First-principles data

- Mn2C [I4/mcm]: GGA-PBEsol volume 8.3 Å³/atom
- K2NbCl2Br4 [C2/m]: GGA-PBEsol volume 29.1 Å³/atom
- tetragonal perovskite potassium niobium oxide: MACE-MPA-0 (machine-learned potential) volume 13.7 Å³/atom; vs measured: volume = 12.98 Å³/atom (diffraction)
- orthorhombic iridium monosilicide: PET-OMat-S (machine-learned potential) volume 14.5 Å³/atom; vs measured: volume = 13.99 Å³/atom (diffraction)